HSE06 run on BaFe4O7 (P63/m), +0.75% uniaxial strain along [1-100] (remark: not the ground state) finished: cell volume per atom = 13.5 A^3/atom [measured: unstrained BaFe4O7 (P63/m): volume 13.27 Å³/atom (diffraction)]
SG4 run on chalcopyrite ZnSnP2 (I-42d), +3% biaxial strain in the (110) plane, other dimensions held finished: theoretical Eg^dir = 0.458 eV [measured: ZnSnP2 (chalcopyrite, I-42d): band gap 1.45 eV (300 K, direct, undoped)]
LDA run on K2PdS2 (Pbam) finished: cell volume per atom = 22.6 A^3/atom
r²SCAN run on BaSrLaRuO6 (F-43m) (remark: not the ground state) finished: maximum local spin moment = 1.821 μ_B
MACE-MPA-0 (machine-learned potential) run on CuAlO2 (I-42d) finished: ΔHf = -2.02 eV per atom
GW (G0W0@r²SCAN) run on monoclinic RuO4 (No. 15), -1% isotropic strain within the (100) plane finished: theoretical Eg^dir = 4.847 eV
PBEsol run on tetragonal CrGa3 (No. 139) (remark: not the ground state) finished: density of states N(E) averaged over approximately EF ± 0.2 eV = 0.387 states/eV per atom, spin polarization near the Fermi level = 19.77 %, arithmetic mean of the Voigt and Reuss shear moduli = 56.55 GPa, VRH-averaged elastic modulus E = 144.7 GPa, elastic constant C11 = 189.8 GPa, elastic constant C12 = 78.27 GPa
HSE06+D3(BJ) run on triclinic C13H16Ru (No. 2), at 8 gigapascals finished: lowest zone-centre optic mode frequency (negative when imaginary) = 72.25 cm⁻¹